Calculated properties

| Crystal | Symmetry | System | Method | Remark | Result | experiment |
|---|---|---|---|---|---|---|
| ordered Mg0.875Zn0.125 | P-6m2, hexagonal | +0.5% axial strain in the [1-100] direction | BEEF-vdW | doubtful | density of states within about 0.2 eV of the Fermi level 0.340 states/eV per atom | - |
| Ag5Au2 | I4/mmm, tetragonal | (100) in-plane biaxial strain of +2%, no out-of-plane cell relaxation | EAM (force field) | - | energy relative to the unstrained cell 9.615 meV/atom; mean in-plane stress, positive in tension 4.254 GPa | - |
| Na2ScTiS4 | P2/m, monoclinic | - | r²SCAN | - | energy of formation -1.80 eV per atom | - |
| YFeCd5 | P4/mmm, tetragonal | - | MGGAC | not the ground state | calculated band gap 0.00 eV | - |
| La2PdAs2 | P63/mmc, hexagonal | 1.5 GPa | PET-OMat-S (machine-learned potential) | - | volume 25.0 Å³ per atom | - |
| ZnAl2O4 | Cmcm, orthorhombic | - | rigid-ion Morse (force field) | - | volume 8.4 Å³ per atom | ZnAl2O4 (Fd-3m): volume 9.46 Å³/atom (diffraction) |
| Ir2CoZn | C2/m, monoclinic | spin spiral, turn angle 120° | r²SCAN | - | calculated band gap 0.00 eV | - |
| Ba3V2O8 | R-3m, rhombohedral | +1% axial strain in the [1-100] direction | r²SCAN | - | median energy of the optical transitions 7.974 eV; energy relative to the unstrained cell 0.387 meV/atom; uniaxial stress, positive in tension 0.799 GPa | - |
| Hf4AuCuC2 | P-6m2, hexagonal | - | PBEsol | - | density of states within about 0.2 eV of the Fermi level 0.715 states/eV per atom | - |
| La10Ag8LiZn | I4/mmm | - | r²SCAN+SOC | doubtful: it includes the strain energy of another functional's geometry | energy of formation -0.24 eV per atom | - |
| LaYSbBi | R3m, rhombohedral | +2% strain along [11-20], no Poisson relaxation | PET-MAD-S 1.6 (machine-learned potential) | - | energy relative to the unstrained cell 3.220 meV/atom; uniaxial stress, positive in tension 1.562 GPa | - |
| Cs4Au2SbP | Amm2, orthorhombic | - | PET-OMat-S (machine-learned potential) | - | lowest optical phonon at the zone centre (negative if imaginary) 18.58 cm⁻¹ | - |